DFT results

Task: estimate the HSE06 hybrid DFT result for CsNbRb2Se3Te [Cm].
Answer: mean electron mass 1.11 m_e

Task: estimate the DFT (PBEsol) result for 27R-SiC [R3m] (+0.8% biaxial strain in the (0001) plane).
Answer: volume 10.5 Å³/atom
Experimentally, unstrained SiC (27-layer polytype, R3m) has a volume of 10.34 Å³/atom (diffraction).

Task: estimate the r2SCAN meta-GGA result for HfZr2NbN4 [Pmm2].
Answer: electron-phonon coupling constant λ 0.605 and electrons' mean free path at 300 K 4.323 nm

Task: estimate the r2SCAN meta-GGA result for BaCo2Ga2Sn4Sr [Amm2] (in the BaSrPt2Ga2Sn4 lattice).
Answer: mean distance to the nearest neighbour 2.648 Å and mean distance from the Co site to its 5 nearest neighbours 2.535 Å

Q: What does PBEsol+D3 give for In4NP2Sb [P-4m2]?
A: The density of states within about 0.2 eV of the Fermi level is 0.115 states/eV per atom.

Q: What does vdW-DF3-opt2 give for ScZn2 [P-3m1]?
A: The calculated band gap is 0.00 eV.

Task: estimate the vdW-DF-cx result for Mo6AlGe [Pm-3].
Answer: calculated band gap 0.00 eV

Q: What does N12 give for C3CrTiW [P3m1]?
A: The energy of formation is -0.24 eV/atom.

Q: What does SevenNet-0 (machine-learned potential) give for SiTiN2O [I4mm] (remark: without LO-TO splitting)?
A: The top optical phonon is 885 cm-1.

Task: estimate the SCAN+rVV10 result for LiGeNO [Pmmn] (remark: doubtful: the cell isn't fully relaxed).
Answer: hole mass (harmonic mean over directions) 0.755 m_e

Q: What does r2SCAN meta-GGA give for Ca2O8Sn3 [C2/m]?
A: The static permittivity is 9.0.

Task: estimate the r2SCAN meta-GGA result for Al5Ga2P4Sb3 [R3m] (under biaxial strain of +4.5% in the (11-20) plane).
Answer: lowest optical phonon at the zone centre (negative if imaginary) 36.64 cm⁻¹

Task: estimate the SevenNet-0 (machine-learned potential) result for CoRuSi3V [R3m] (under biaxial strain of -2% in the (0001) plane).
Answer: energy relative to the unstrained cell 1.894 meV/atom and mean in-plane stress, positive in tension -1.066 GPa

Q: What does r2SCAN meta-GGA give for BaLa2O5Zn [Immm]?
A: The energy of formation is -3.02 eV/atom.

Task: estimate the r2SCAN meta-GGA result for AlHf2N MAX phase.
Answer: resistivity from phonons at 300 K (in the basal plane) 16.78 μΩ cm, resistivity from phonons at 300 K (along c) 23.69 μΩ cm, electron-phonon coupling constant λ 0.332 and electrons' mean free path at 300 K 8.594 nm

Task: estimate the HSE06 hybrid DFT result for AuFRaSe [P4/nmm] (under biaxial strain of -1% in the (110) plane).
Answer: calculated smallest direct gap 1.072 eV, energy relative to the unstrained cell 0.783 meV/atom and mean in-plane stress, positive in tension -0.533 GPa

Q: What does DFT-LDA give for O3S3V4 [C2]?
A: The density of states within about 0.2 eV of the Fermi level is 0.977 states/eV per atom, the spin polarisation near the Fermi level is 55.34 % and the largest spin moment on one atom is 1.696 μB.

Task: estimate the DFT-LDA result for GeHfO3 [R3m].
Answer: energy of formation -2.77 eV/atom

Task: estimate the vdW-DF3-opt2 result for BaSrZnGe [R3m].
Answer: density of states within about 0.2 eV of the Fermi level 0.512 states/eV per atom and mean Fermi velocity 2.633 10⁵ m/s

Q: What does TASK give for KLa2O6Ru [C2/m] (remark: not the ground state)?
A: The largest spin moment on one atom is 2.166 μB.

Task: estimate the DFT-LDA result for CrF6InPb [P3].
Answer: largest spin moment on one atom 2.697 μB

Task: estimate the r2SCAN meta-GGA result for Ge2La2Sc [Immm].
Answer: volume 26.5 Å³/atom

Q: What does HSE06 hybrid DFT give for AuHfTi2 [P4/mmm] (in the HfZr2Au lattice) (remark: without LO-TO splitting)?
A: The top optical phonon is 190 cm-1.

Task: estimate the r²SCAN0 result for Cu4SSe7Sn2Zn2 [P1].
Answer: calculated band gap 1.77 eV

Q: What does PBEsol+SOC give for O4Sn3Zn [Pmm2]?
A: The calculated band gap is 0.37 eV.

Task: estimate the r2SCAN meta-GGA result for CdSiP2 [I-42d] (+1.2% uniaxial strain along [110]).
Answer: static permittivity 12.2

Task: estimate the BLYP result for AgBTi [Cmcm] (under biaxial strain of +2.4% in the (100) plane).
Answer: density of states within about 0.2 eV of the Fermi level 0.484 states/eV per atom

Q: What does MGGAC give for BiGe2S5Sb [Cm]?
A: The hole mass (harmonic mean over directions) is 0.512 m_e.

Task: estimate the DFT (PBEsol) result for Zr6PtAg [Pm-3].
Answer: bulk modulus 128 GPa

Q: What does PET-OMat-S (machine-learned potential) give for RbBiS2 [R3m]?
A: The volume is 29.5 Å³/atom.

Task: estimate the SOGGA11 result for Al4YZr [F-43m] (remark: without LO-TO splitting).
Answer: top optical phonon 407 cm-1

Task: estimate the DFT (PBEsol) result for AlPtSr2 [R3m].
Answer: lowest optical phonon at the zone centre (negative if imaginary) 70.02 cm⁻¹